Simulation summary

When ordered Cs₀.₅K₀.₅HF₂ in I422 is calculated with PET-MAD-S 1.6 (machine-learned potential), the volume is 16.2 A^3/atom.
We ran SevenNet-0+D3(BJ) (machine-learned potential) on rock-salt NaCl in Fm-3m (-0.75% biaxial strain in the (001) plane) and found that its E(ε) − E(0) is 0.541 meV per atom and its average in-plane normal stress (+ tensile, − compressive) is -0.545 GPa.
We ran PBEsol on Si₄Ge₃C in P-43m and found that its B0 is 99 GPa.
We ran PBEsol on hcp Os (at 6 GPa) and found that its relative change in volume ΔV/V0 is -1.333 %.
We ran MACE-MPA-0 (machine-learned potential) on Fe3Ag in Pm-3m and found that its G_VRH is 50.07 GPa, its Young's modulus (Voigt–Reuss–Hill average) is 135.5 GPa, its maximum zone-centre vibrational frequency of the computational cell is 229.0 cm-1, its mixing energy relative to Ag and Fe in the Fm-3m structure is 256.2 meV per atom, its ν_VRH is 0.353 and its longitudinal sound speed in the polycrystalline material is 5.097 km/s.
We ran PBE on B2 IrAl in Pm-3m (remark: without LO-TO splitting) and found that its top zone-centre optical mode is 278 cm-1.
We ran SCAN on cubic SrF2 in Fm-3m (at 20 GPa) (remark: doubtful) and found that its mh* (harmonic average over directions) is 2.875 m0.
We ran PBEsol on VTi₂CN₂ in I4mm and found that its elastic constant C33 is 638.2 GPa, its elastic constant C44 is 182.4 GPa, its free-carrier plasma energy averaged over all directions is 5.562 eV, its ab-plane unscreened plasma frequency is 6.371 eV, its intraband plasma energy for polarisation parallel to the c axis is 3.409 eV and its ⟨ρλ⟩ (orientational average) is 8.001 10⁻¹⁶ Ω m².
When Ir2CS in P63/mmc is calculated with r2SCAN, the heat of formation is 0.71 eV/atom.
When ordered Hg₀.₅Zn₀.₅S₀.₅Te₀.₅ in R3m is calculated with PBEsol (remark: without LO-TO splitting), the top zone-centre optical mode is 291 cm-1.
We ran PBEsol on AlSb in F-43m (at 4 GPa) and found that its theoretical minimum direct band gap is 1.959 eV. As measured, AlSb (zincblende, F-43m) at ambient pressure has a smallest direct gap of 2.2 eV (300 K).
When GaBNP in P3m1 (+1.2% biaxial strain in the (0001) plane) is calculated with PBEsol, the mh* (harmonic average over directions) is 0.389 m0, the G_VRH is 115.8 GPa, the Young's modulus (Voigt–Reuss–Hill average) is 277.5 GPa, the elastic constant C11 is 326.8 GPa and the elastic constant C12 is 64.95 GPa.
When AlB₂N₃ in I-4m2 (+1% biaxial strain in the (100) plane) is calculated with PET-OMat-S (machine-learned potential), the volume is 7.5 A^3/atom.
We ran PBEsol+D3(BJ) on zinc-blende AlP in F-43m and found that its theoretical energy gap is 1.40 eV. When it is measured, the band gap is 2.52 eV.
When calcite (CaCO₃) is calculated with r2SCAN, the a-axis length is 5.021 Å, the lattice parameter c is 16.96 Å, the ρ_calc is 2.693 g cm⁻³, the mean distance to the closest neighbouring atom is 1.506 Å, the shortest bond length from Ca to its first coordination sphere is 2.363 Å and the longest center-to-vertex distance in the Ca coordination polyhedron is 2.363 Å. Measurements on it find a = 4.989, c = 17.044 Å (calcite, powder, 300 K, energy-dispersive XRD) and a density of 2.75 g/cm³ (calcite (Iceland spar)).
When B2 RuAl in Pm-3m (-0.8% uniaxial strain along [110]) is calculated with r2SCAN, the volume is 13.2 A^3/atom. When unstrained RuAl (Pm-3m) is measured, the volume is 13.39 Å³/atom (diffraction).